According to DFT (PBE), the (110) surface of In in Im-3m (8.1 Å film) has an avg. NN distance r_NN of 3.254 angstrom, a distance between the top and bottom atomic planes of the slab of 5.287 angstrom and a minimum distance between any two atoms of 3.254 angstrom.
According to PBEsol+D3, alpha-quartz germanium(IV) oxide (remark: doubtful: it includes the strain energy of another functional's geometry) has an E_f of -1.66 eV atom⁻¹. Experiment gives it a formation enthalpy of -131.7 kcal/mol (quartz type).
According to PW91, neutral Mn on the Hg site in CsCl-type HgMn in #221 (supercell of 32 atoms) has a density of states N(E) averaged over approximately E_F ± 0.4 eV of 0.634 states/eV per atom, a degree of spin polarisation around E_F of -8.31 %, a total spin magnetic moment of the cell of 3.775 Bohr magnetons and a largest local spin magnetic moment μ_spin of 4.046 Bohr magnetons.
At the MACE-MPA-0 (machine-learned potential) level, CuAl2-type chromium diantimonide (101) (thickness t = 4.3 Å) shows a surface energy σ of 0.44 J/m2.
At the HSE06 hybrid DFT level, Ba4Zr2HfTiO12 in I4mm shows a computed electronic band gap of 4.14 eV.
According to r2SCAN meta-GGA, C3GeSi4 (010) in #8 (thickness t = 4.8 Å) (remark: doubtful) has a WF of 5.11 eV.
At the PBE+D3(BJ) level, monoclinic AlGaO3 (100) (thickness t = 5.9 Å) shows a computed electronic band gap of 2.99 eV. In the lab, AlGaO3 (alloy, R-3c) shows a band gap of 6.45 eV (film, XPS energy-loss onset).
According to DFT (PBEsol), IrSi2Ti (001) in #11 (thickness t = 12.0 Å) has a WF of 4.96 eV.
According to HSE06@PBE, ordered Ga0.75Al0.25N in #8 has a computed largest gap near E_F of 3.305 eV and a computed ε(lowest unoccupied) − ε(highest occupied) of 3.305 eV. Measurements on Ga0.75Al0.25N (alloy) find an optical gap of 4.2 eV (film, nanostructure, 10 K, approximate absorption edge, waveguide layer in GaN quantum dot heterostructure, photoluminescence excitation).
According to DFT-LDA, a (111)-oriented slab of Ge2Ru (t ≈ 14 Å, outermost Ge atoms replaced with Ag) has a density of states N(E) averaged over approximately E_F ± 0.2 eV of 0.451 states/eV per atom.
According to DFT (PBEsol), Zr incorporated on the Li sublattice in LiMg7 in #187 (x_Zr = 25%) has a density of states N(E) averaged over approximately E_F ± 0.4 eV of 0.454 states/eV per atom.
At the HSEsol level, the (11-20) surface of AlGaMgO4 in R3m (4.8 Å film) shows a computed electronic band gap of 4.30 eV.
According to DFT (PBE), the (001) facet of AgP2 (silver diphosphide) in #14 (thickness t = 18.1 Å) has an E_vac − E_VBM of 5.13 eV.
According to DFT (PBE), Au4N3F3 in C2 has an E_f of 0.40 eV atom⁻¹.
At the DFT-LDA level, Br incorporated on the Cl sublattice (1-fold site) in ZrCl4 (zirconium chloride) in #2 (1 out of 24) shows a substitutional energy of 0.36 eV.
According to DFT-LDA, La incorporated on the Ba sublattice in rock-salt barium monosulfide in #225 (x_La = 25%) (remark: doubtful) has a total spin magnetic moment of the cell of 0.000 Bohr magnetons and a largest local spin magnetic moment μ_spin of 0.000 Bohr magnetons.
According to DFT (PBEsol), the neutral O self-interstitial in ordered Ge0.5Si0.5O2 in #4 (supercell of 24 atoms) has a largest displacement magnitude among host-lattice atoms of 0.710 angstrom.
According to DFT (PBEsol), NTaV (100) in #129 (thickness t = 4.6 Å) has a surface energy σ of 3.20 J/m2.
At the optB88-vdW level, the (11-20) surface of InGaAs2 in P3m1 (8.4 Å film) shows an E_vac − E_CBM of 4.07 eV.
At the DFT (PBEsol) level, P incorporated on the Si sublattice (8-fold site) in Sc2Si3Y2 in #187 (1 out of 12) shows a density of states N(E) averaged over approximately E_F ± 0.4 eV of 0.576 states/eV per atom.
At the r2SCAN meta-GGA level, Al12Ir3Ni2Rh6Ru in #42 shows a volume of 13.0 Å^3/atom.
According to DFT (PBE), a 2D slab of ordered Bi2Te1.5S1.5 has an avg. NN distance r_NN of 2.873 angstrom, a separation of the outermost nuclei along the surface normal of 7.841 angstrom, a unit cell dimension a of 4.224 angstrom, a b of 7.254 angstrom, an average distance from Te to its 3 nearest neighbors of 3.097 angstrom and an average distance from S to its 3 nearest neighbors of 2.861 angstrom.
At the DFT (PBE) level, a neutral Sc vacancy (site 1 of 4) in AlInN8Sc6 in #10 (supercell size: 32 atoms, reference: pure elements) shows a formation energy of 9.11 eV.
At the DFT (PBE) level, Cu incorporated on the Mg sublattice (4-fold site) in inverse spinel magnesium orthostannate in #74 (1 out of 8) shows a unit cell dimension a of 6.112 angstrom, a b of 6.289 angstrom, a cell parameter along the c axis of 8.698 angstrom, an average bond length at the dopant site (4 nearest neighbors) of 2.034 angstrom and a change in average atomic volume of 0.029 %.
According to DFT (PBEsol), As2Ga2InP (100) in #119 (thickness t = 4.0 Å) has an E_vac − E_VBM of 5.00 eV.
At the DFT-LDA level, ordered Ta0.5Nb0.5C (11-20) in #166 (thickness t = 7.8 Å) shows a density of states N(E) averaged over approximately E_F ± 0.2 eV of 0.497 states/eV per atom.
At the DFT-LDA level, O incorporated on the N sublattice (site 1 of 2) in β-trisilicon tetranitride (1 out of 16) (remark: doubtful: it includes the strain energy of another functional's geometry) shows a substitutional energy of 1.45 eV.
According to r2SCAN meta-GGA, Bi2Sb2SeTe5 in #8 (remark: doubtful: it includes the strain energy of another functional's geometry) has an E_f of -0.20 eV atom⁻¹.
At the DFT (PBEsol) level, thortveitite-type YPS (110) (thickness t = 10.7 Å) shows an avg. NN distance r_NN of 1.738 angstrom, a distance between the top and bottom atomic planes of the slab of 9.627 angstrom and a minimum distance between any two atoms of 1.620 angstrom.
At the optB88-vdW level, a 2D slab of PtSeTe in #156 (N = 3 layers) shows a density of states N(E) averaged over approximately E_F ± 0.2 eV of 0.277 states/eV per atom.
According to DFT (PBEsol), a neutral Ga vacancy (site 1 of 3) in ordered Ga0.5Al0.5N in #8 (supercell of 24 atoms) (remark: doubtful: the moment doesn't fit the electron count, so bands are partly filled on this k-mesh) has a total spin magnetic moment of the cell of 1.341 Bohr magnetons and a largest local spin magnetic moment μ_spin of 0.439 Bohr magnetons.
According to DFT (PBEsol), ordered Mg3As1.5P0.5 in #166 has an average electron effective mass of 0.10 mₑ.